DFT results

Crystal, Space group, Case, Functional, Remark, Result, observed
AgCuAl2, P3m1, -, EAM (force field), doubtful: it relaxed to a cell whose proportions differ from the given one's by over 8%, shear modulus (Hill average) 30.84 GPa; Young's modulus (Hill average) 83.99 GPa; elastic constant C11 163.5 GPa; elastic constant C12 93.83 GPa; elastic constant C13 71.34 GPa; elastic constant C33 125.8 GPa, -
rock-salt NaF, -, -, PBE, -, shear modulus (Hill average) 30.16 GPa; Young's modulus (Hill average) 74.25 GPa; elastic constant C11 93.93 GPa; elastic constant C12 22.09 GPa; elastic constant C44 26.83 GPa; highest zone-centre vibration of the computed cell 277.0 cm⁻¹, "shear modulus = 31 GPa (polycrystal, 298 K), Young's modulus = 76 GPa, C11 = 97 GPa (NaCl type, single crystal, 300 K), C12 = 24.3 GPa (NaCl structure, single crystal, 298 K, adiabatic, ultrasonic), C44 = 28.1 GPa (rocksalt)"
Al1 Cu1 Ru2, #119, -, SevenNet-l3i5 (machine-learned potential), -, shear modulus (Hill average) 33.53 GPa; Young's modulus (Hill average) 95.43 GPa; elastic constant C11 228.3 GPa; elastic constant C12 203.5 GPa; elastic constant C13 186.3 GPa; elastic constant C33 256.8 GPa, -
B1 In1 N2, #122, -, PET-OMat-S (machine-learned potential), -, shear modulus (Hill average) 116.8 GPa; Young's modulus (Hill average) 295.6 GPa; elastic constant C11 389.8 GPa; elastic constant C12 136.1 GPa; elastic constant C13 168.0 GPa; elastic constant C33 226.4 GPa, -
Au1 La1 Sb2, #129, -, PBEsol, -, shear modulus (Hill average) 34.27 GPa; Young's modulus (Hill average) 89.23 GPa; elastic constant C11 125.6 GPa; elastic constant C12 54.44 GPa; elastic constant C13 58.22 GPa; elastic constant C33 90.29 GPa, -
Nb2 Ta1, #139, at the lattice parameters of TaMo₂, MACE-MPA-0 (machine-learned potential), -, shear modulus (Hill average) 38.17 GPa; Young's modulus (Hill average) 110.2 GPa; elastic constant C11 417.1 GPa; elastic constant C12 287.3 GPa; elastic constant C13 284.3 GPa; elastic constant C33 401.1 GPa, -
rhombohedral Al₄C₃, -, 16 GPa, PBEsol, -, shear modulus (Hill average) 127.0 GPa; Young's modulus (Hill average) 320.6 GPa; elastic constant C11 413.5 GPa; elastic constant C12 181.9 GPa; elastic constant C13 90.56 GPa, -
Al1 As1, -, -, LDA, -, shear modulus (Hill average) 41.22 GPa; Young's modulus (Hill average) 104.7 GPa; elastic constant C11 112.8 GPa; elastic constant C12 57.13 GPa; elastic constant C44 53.61 GPa; Poisson's ratio (Hill average) 0.270, "shear modulus = 42.4 GPa, Young's modulus = 116 GPa, C11 = 120 GPa, C12 = 57.5 GPa (zincblende), C44 = 59.5 GPa (zinc blende, 300 K), Poisson's ratio = 0.3 (zincblende)"
palladinite (PdO), -, 15 GPa, PBEsol, -, shear modulus (Hill average) 27.85 GPa; Young's modulus (Hill average) 80.55 GPa; elastic constant C11 309.4 GPa; elastic constant C12 160.8 GPa; elastic constant C13 251.2 GPa; elastic constant C33 447.6 GPa, -
Ga1 In1 N2, #115, -, PBEsol, -, shear modulus (Hill average) 73.93 GPa; Young's modulus (Hill average) 192.0 GPa; elastic constant C11 282.5 GPa; elastic constant C12 60.43 GPa; elastic constant C13 130.3 GPa, -
Ca1 Pb1 S2, #123, -, PBEsol, -, shear modulus (Hill average) 34.14 GPa; Young's modulus (Hill average) 86.28 GPa; highest zone-centre vibration of the computed cell 199.8 cm⁻¹; Poisson's ratio (Hill average) 0.264; longitudinal speed of sound in a polycrystal 4.464 km/s; transverse speed of sound in a polycrystal 2.529 km/s, -
A15 Ta₃Au, -, -, PET-OMAD-S (machine-learned potential), -, shear modulus (Hill average) 67.89 GPa; Young's modulus (Hill average) 182.5 GPa; elastic constant C11 357.2 GPa; elastic constant C12 113.6 GPa; elastic constant C44 44.94 GPa; Poisson's ratio (Hill average) 0.344, -
C2 Nb1 Zr1, #123, -, PET-OMAD-S (machine-learned potential), -, shear modulus (Hill average) 154.3 GPa; Young's modulus (Hill average) 383.4 GPa; highest zone-centre vibration of the computed cell 608.8 cm⁻¹; energy of mixing from ZrC and NbC in the Fm-3m structure -27.92 meV/atom; Poisson's ratio (Hill average) 0.242; longitudinal speed of sound in a polycrystal 7.870 km/s, "Zr0.5Nb0.5C (alloy, Fm-3m): Young's modulus = 451 GPa (before irradiation)"
wurtzite BeS, P63mc, -, PBEsol, -, shear modulus (Hill average) 64.93 GPa; Young's modulus (Hill average) 159.2 GPa; elastic constant C11 190.1 GPa; elastic constant C12 57.14 GPa; elastic constant C13 39.01 GPa, -
cubic BAs, F-43m, at 2.5 GPa, PBEsol, -, shear modulus (Hill average) 132.3 GPa; Young's modulus (Hill average) 307.0 GPa; elastic constant C11 290.0 GPa; elastic constant C12 80.77 GPa; elastic constant C44 154.8 GPa, "BAs (F-43m) at ambient pressure: C11 = 291 GPa (single crystal, 295 K, picosecond interferometry); BAs (cubic, F-43m) at ambient pressure: Young's modulus = 388 GPa (single crystal), C12 = 79.5 GPa (single crystal, 298 K); BAs (zinc blende, F-43m) at ambient pressure: C44 = 149 GPa (single crystal, 300 K, picosecond ultrasonics with literature bulk modulus); BAs (zincblende, F-43m) at ambient pressure: shear modulus = 128 GPa (single crystal, averaged)"
N2 Ta1 V1, #44, -, PET-OMat-S (machine-learned potential), -, shear modulus (Hill average) 226.2 GPa; Young's modulus (Hill average) 554.0 GPa; Poisson's ratio (Hill average) 0.224; longitudinal speed of sound in a polycrystal 7.624 km/s; transverse speed of sound in a polycrystal 4.546 km/s; elastic Debye temperature 698.8 K, -
Cs1 F4 Li3, #221, -, PBE, -, shear modulus (Hill average) 15.90 GPa; Young's modulus (Hill average) 41.20 GPa; highest zone-centre vibration of the computed cell 375.4 cm⁻¹; Poisson's ratio (Hill average) 0.296; longitudinal speed of sound in a polycrystal 4.444 km/s; transverse speed of sound in a polycrystal 2.393 km/s, -
half-Heusler YNiBi, -, -, PBEsol, -, shear modulus (Hill average) 55.26 GPa; Young's modulus (Hill average) 137.8 GPa; elastic constant C11 185.2 GPa; elastic constant C12 43.23 GPa; elastic constant C44 46.72 GPa; Poisson's ratio (Hill average) 0.246, -
In2 N1 P1, #115, -, PET-OMAD-S (machine-learned potential), -, shear modulus (Hill average) 39.48 GPa; Young's modulus (Hill average) 103.5 GPa; highest zone-centre vibration of the computed cell 473.0 cm⁻¹; energy of mixing from InP and InN in the F-43m structure 131.9 meV/atom; Poisson's ratio (Hill average) 0.311; longitudinal speed of sound in a polycrystal 5.026 km/s, -
Sc3PbC, Pm-3m, -, PET-OMAD-S (machine-learned potential), -, shear modulus (Hill average) 78.74 GPa; Young's modulus (Hill average) 186.1 GPa; elastic constant C11 219.7 GPa; elastic constant C12 36.16 GPa; elastic constant C44 71.07 GPa; Poisson's ratio (Hill average) 0.181, -
B1 PbSe, -, 8 GPa, PBE, -, shear modulus (Hill average) 34.18 GPa; Young's modulus (Hill average) 89.78 GPa; elastic constant C11 203.9 GPa; elastic constant C12 18.38 GPa; elastic constant C44 14.84 GPa; Poisson's ratio (Hill average) 0.314, "PbSe (Fm-3m) at ambient pressure: shear modulus = 25.4 GPa, Young's modulus = 64.8 GPa, C11 = 124 GPa (300 K), C12 = 19.3 GPa (300 K), C44 = 15.9 GPa (300 K), Poisson's ratio = 0.291 (isotropic average of measured elastic constants)"
Ba1 Hg1 O2, #166, (0001) plane strained biaxially by -1%, PBEsol, -, shear modulus (Hill average) 11.47 GPa; Young's modulus (Hill average) 32.17 GPa; elastic constant C11 65.08 GPa; elastic constant C12 33.44 GPa; elastic constant C13 48.30 GPa, -
Ag1 Al1 Cu1, #156, -, EAM (force field), -, shear modulus (Hill average) 37.22 GPa; Young's modulus (Hill average) 101.2 GPa; elastic constant C11 180.6 GPa; elastic constant C12 95.32 GPa; elastic constant C13 84.28 GPa; elastic constant C33 192.5 GPa, -
As1 Cd1 K1, #129, -, PBEsol, -, shear modulus (Hill average) 17.30 GPa; Young's modulus (Hill average) 43.46 GPa; elastic constant C11 69.56 GPa; elastic constant C12 12.17 GPa; elastic constant C13 16.28 GPa, -